DFT results

LAK predicts that monoclinic PbP (C2/m) has a calculated bandgap energy of 0.0 eV.
SCAN predicts that rocksalt scandium(III) nitride (under biaxial strain of +4.5% in the (001) plane) has a calculated bandgap energy of 0.2 eV. In experiments on unstrained ScN (rock salt, Fm-3m), the band gap is 1.2 eV (ARPES).
HSE06@PBE gives rhombohedral cadmium zirconate (CdZrO₃) (R3c) a calculated bandgap energy of 4.2 eV.
DFT-r2SCAN gives ZrOS (P213) (+2.25% biaxial strain in the (001) plane) a calculated bandgap energy of 2.7 eV.